Simulation summary

| Crystal | Space group | Case | expt. | Method | Remark | Result |
|---|---|---|---|---|---|---|
| chalcopyrite ZnSiAs<sub>2</sub> | - | - | band gap = 1.7 eV (chalcopyrite, 300 K, direct) | r2SCAN+rVV10 | - | calculated band-gap energy 1.35 eV |
| copper vanadium oxide Cu<sub>2</sub>VO<sub>5</sub> | P2<sub>1</sub>/c | - | - | r2SCAN+U | - | crystallographic density D<sub>x</sub> 4.08 g/cm^3; energy above the lowest-energy combination of other phases 93 meV/atom |
| manganese tin fluoride MnSnF<sub>4</sub> | Cmc2<sub>1</sub> | - | - | the RPA on the spins' coupling (on r2SCAN+U's orbitals) | - | energy of antiparallel relative to parallel spins in the random phase approximation -12 meV per magnetic atom |
| cubic spinel Cd<sub>2</sub>GeO<sub>4</sub> | - | (2 1 1)-oriented surface | - | DFT (r2SCAN) | perhaps lowered by a distortion | surface energy 0.94 J/m2 |
| Li2BeI4 | I-4 | - | - | hybrid DFT (HSE06) | - | calculated band-gap energy 4.94 eV |
| zinc-blende BP | F-43m | - | BP (F-43m): smallest direct gap = 4.25 eV (film, photo- and electroreflectance) | r2SCAN+U+rVV10 | - | calculated E<sub>g</sub> (direct) 3.60 eV |
| Sc5PS4 | Immm | - | - | DFT (r2SCAN) | - | shear modulus μ 62 GPa; modulus of elasticity in tension 156 GPa |
| magnesium nickel fluoride MgNi<sub>2</sub>F<sub>6</sub> | P4<sub>2</sub>/mnm | - | - | r2SCAN+U | - | bulk modulus 118 GPa |